First-principles data

rhombohedral Hf3Ge3N8 (R3)
functional: revTPSS
computed widest band gap in the vicinity of the Fermi level: 1.141 eV
computed HOMO-LUMO gap: 1.141 eV

cubic TiZrBa2O6 (Fm-3m)
functional: LDA
computed widest band gap in the vicinity of the Fermi level: 2.314 eV
computed HOMO-LUMO gap: 2.314 eV
measured: TiZrBa2O6 (alloy, Pm-3m): band gap = 3.3 eV (diffuse reflectance)

orthorhombic GaNaH4 (Cmcm), substitutional magnesium impurity at the sodium site, 1 in 6
functional: r²SCAN
computed widest band gap in the vicinity of the Fermi level: 3.944 eV
computed HOMO-LUMO gap: 0.000 eV

rhombohedral Al3YO6 (R3), neutral aluminum vacancy (site 2 of 3), 40-atom cell
functional: revPBE
computed widest band gap in the vicinity of the Fermi level: 4.831 eV
computed HOMO-LUMO gap: 0.000 eV

orthorhombic SnGeO4 (Cmmm), neutral oxygen vacancy (next to 2 Ge and 1 Sn), 24-atom cell
functional: PBE0@PBE
computed widest band gap in the vicinity of the Fermi level: 3.365 eV
computed HOMO-LUMO gap: 3.365 eV

orthorhombic CsI3 (Pnma), substitutional sulfur impurity at the iodine site (4-fold site), 1 in 24
functional: HSE06@PBE
computed widest band gap in the vicinity of the Fermi level: 1.295 eV
computed HOMO-LUMO gap: 0.932 eV
net spin magnetization integrated over the cell: 1 μ_B
largest single-site spin moment (m_max): 0.184 μ_B
measured: undoped CsI3 (Pnma): band gap = 1.79 eV (single crystal)

rhombohedral Al2YLaO6 (R32), neutral yttrium vacancy, 40-atom cell
functional: r²SCAN
computed widest band gap in the vicinity of the Fermi level: 4.914 eV
computed HOMO-LUMO gap: 0.000 eV

laurionite-type HPbOBr
functional: r²SCAN
computed widest band gap in the vicinity of the Fermi level: 3.601 eV
computed HOMO-LUMO gap: 3.601 eV

monoclinic Ge4STe3 (Pm), neutral germanium-on-tellurium antisite defect (site 3 of 3), 32-atom cell
functional: LDA
computed widest band gap in the vicinity of the Fermi level: 0.371 eV
computed HOMO-LUMO gap: 0.000 eV

hexagonal WS2 (P6_3/mmc), substitutional bismuth impurity at the sulfur site, 1 in 16
functional: PBE+D3(BJ)
remark: doubtful: the moment doesn't fit the electron count, so bands are partly filled on this k-mesh
computed widest band gap in the vicinity of the Fermi level: 0.639 eV
computed HOMO-LUMO gap: 0.000 eV
measured: WS2 (layered van der Waals crystal, P63/mmc): band gap = 1.4 eV (300 K, ionic liquid-gated ambipolar transistor transfer curves)

monoclinic ZrHfN2O (Cm), neutral hafnium vacancy (site 1 of 3), 30-atom cell
functional: r²SCAN
computed widest band gap in the vicinity of the Fermi level: 1.378 eV
computed HOMO-LUMO gap: 0.685 eV

trigonal YLaO3 (P3m1)
functional: HSE06@PBE
computed widest band gap in the vicinity of the Fermi level: 5.835 eV
computed HOMO-LUMO gap: 5.835 eV

chalcopyrite MgSiAs2, neutral lithium interstitial, 32-atom cell
functional: optB88-vdW
computed widest band gap in the vicinity of the Fermi level: 1.263 eV
computed HOMO-LUMO gap: 0.000 eV
measured: undoped MgSiAs2 (I-42d): band gap = 1.83 eV

rhombohedral Al2InScO6 (R3), substitutional silicon impurity at the aluminum site (site 1 of 2), 25% Si
functional: PBEsol
computed widest band gap in the vicinity of the Fermi level: 2.580 eV
computed HOMO-LUMO gap: 0.000 eV

W3MoTe8 (Pmm2)
functional: PBE+D3(BJ)
computed widest band gap in the vicinity of the Fermi level: 0.673 eV
computed HOMO-LUMO gap: 0.673 eV

half-Heusler CoTiSb, neutral fluorine interstitial, 24-atom cell
functional: r²SCAN+rVV10
computed widest band gap in the vicinity of the Fermi level: 0.504 eV
computed HOMO-LUMO gap: 0.504 eV